DFT results

[SevenNet-0 (machine-learned potential)] Mo3CrAl2C2 (P3m1): volume = 12.8 Å3/atom
[PET-OMAD-S (machine-learned potential)] BiInSb2Te6 (C2), Imm2 order with 42% unlike pairs (remark: doubtful): volume = 31.0 Å3/atom
[PET-OMat-S (machine-learned potential)] Mo4Au3O12 (Im-3): volume = 12.6 Å3/atom
[rVV10] C₃H₉ClSn (No. 11): volume = 11.4 Å3/atom
[DFT (r2SCAN)] BaAs2O6 (C2/c), -1.5% uniaxial strain along [001]: volume = 14.2 Å3/atom
[DFT (PBEsol)] NbW2Ge2Si4 (Fmm2), -2.25% uniaxial strain along [010]: volume = 14.0 Å3/atom
[DFT (r2SCAN)] Li2InMnSe4 (P2/m): volume = 20.3 Å3/atom
[DFT (r2SCAN)] Ga₃Co₂Ti₃ (No. 189): volume = 14.2 Å3/atom
[DFT (PBEsol)] ZnCu₂Si₂ (No. 12), -1% isotropic strain within the (001) plane: volume = 14.3 Å3/atom
[rev-vdW-DF2] Cr₂Se₂ClI (No. 25): volume = 24.1 Å3/atom
[SevenNet-0 (machine-learned potential)] ZnCuAgGeTe₄ (No. 82), -1% isotropic strain within the (001) plane: volume = 29.6 Å3/atom
[MS-B86bl] silver (Ag) (No. 225), +0.75% isotropic strain within the (110) plane: volume = 17.3 Å3/atom [lab value: unstrained Ag (Fm-3m): volume = 17.06 Å³/atom (diffraction)]